Rb₂PbI₄ (C2/m)
functional: DFT-HSE06
theoretical smallest direct gap: 3.339 eV

Pt₃Cd (Pm-3m)
functional: DFT-PBEsol
lowest optical phonon at the zone centre (negative if imaginary): 115.6 cm⁻¹
electron-phonon coupling constant λ: 0.410
electrons' mean free path at 300 K: 7.027 nm

Mn2C (Pnnm)
functional: DFT-PBEsol
remark: without LO-TO splitting
highest zone-center phonon: 721 cm-1

Cs₄Au₂SbP (Amm2)
functional: PET-OMat-S (machine-learned potential)
shear modulus (Hill average): 3.66 GPa
Young's modulus (Hill average): 10.06 GPa
highest zone-centre vibration of the computed cell: 285.9 cm⁻¹
Poisson's ratio (Hill average): 0.372
longitudinal speed of sound in a polycrystal: 1.808 km/s
transverse speed of sound in a polycrystal: 0.816 km/s

Al₂Ga₂SbAs₃ (Pmm2)
functional: GFN1-xTB (tight binding)
volume: 23.9 Å³/atom

Rh2O3(II)-type gallia, uniaxial strain ∥ [001]: +1%
functional: DFT-HSE06
theoretical smallest direct gap: 4.410 eV
energy relative to the unstrained cell: 0.839 meV/atom
uniaxial stress, positive in tension: 2.844 GPa
experiment: unstrained Ga2O3 (β, C2/m): smallest direct gap 4.9 eV (ARPES)

MgZrIrGa (F-43m)
functional: DFT-r2SCAN
remark: without LO-TO splitting
highest zone-center phonon: 313 cm-1

CrB-type ScSi (Cmcm), -1% uniaxial strain along [010]
functional: GAM
theoretical band gap: 0.00 eV
experiment: unstrained ScSi (Cmcm): band gap 0 eV (metallic, no gap)

LiCa₄Ga₃N₆ (Im-3m)
functional: DFT-HSE06
remark: without LO-TO splitting
highest zone-center phonon: 971 cm-1

ZnHgTe₂ (P3m1)
functional: DFT-r2SCAN
remark: without LO-TO splitting
highest zone-center phonon: 181 cm-1

filled beta-cristobalite-type CsTaN₂
functional: TASK
theoretical band gap: 2.89 eV
experiment: band gap 2.2 eV (powder, diffuse reflectance)

Li2AgAsS4 (I-42m), +4.5% biaxial strain in the (100) plane, other dimensions held
functional: DFT-r2SCAN
remark: without LO-TO splitting
highest zone-center phonon: 373 cm-1